Calculated properties

Q: What does DFT-r2SCAN give for Y2SiMoO8 (space group I-4, No. 82) (+1.2% equibiaxial strain in (001))?
A: The strain along the (001) plane normal is -0.945 %.

Q: What does DFT (LDA) give for Cu2CrBr6 (space group R-3, No. 148) (fixed Cu2MoBr6 cell)?
A: The electronic density of states near the Fermi level (within about 0.2 eV) is 1.105 states/eV per atom, the spin polarization P close to the Fermi level is 60.60 % and the highest spin moment of any atom is 2.635 μB.

Q: What does DFT-PBEsol give for GaAlPSb (space group Pmm2, No. 25) (+3% equibiaxial strain in (010)) (remark: doubtful: it relaxed to a cell whose proportions differ from the given one's by over 8%)?
A: The volume is 25.4 Å3/atom.

Q: What does DFT-PBEsol give for chalcopyrite AGSe (space group I-42d, No. 122)?
A: The calculated energy gap is 0.23 eV.
Experiment gives AgGaSe2 (I-42d) a band gap of 1.7 eV (optical absorption edge).

Q: What does DFT (LDA) give for ordered Mg0.75Hg0.25Te (space group P-43m, No. 215) (uniaxial strain ε = +1.5% along [001])?
A: The calculated smallest valence-to-conduction band gap at the same k-point is 1.004 eV.

Q: What does HSE06+D3(BJ) give for trigonal Se (space group P3121)?
A: The calculated energy gap is 1.52 eV.
Experiment gives it a band gap of 1.86 eV.

Task: estimate the DFT-PBEsol result for BeCN2 (space group I-42d, No. 122).
Answer: volume 9.3 Å3/atom

Q: What does DFT-HSE06 give for Rb3CuI2 (space group Immm) (+1.5% biaxial strain in the (001) plane)?
A: The cell parameter a is 5.296 Å, the unit-cell parameter b is 7.517 Å, the c-axis length is 15.54 Å, the volumetric mass density is 3.081 g cm⁻³, the mean nearest-neighbour distance is 3.694 Å and the shortest Rb–neighbor distance in the first coordination shell is 3.678 Å.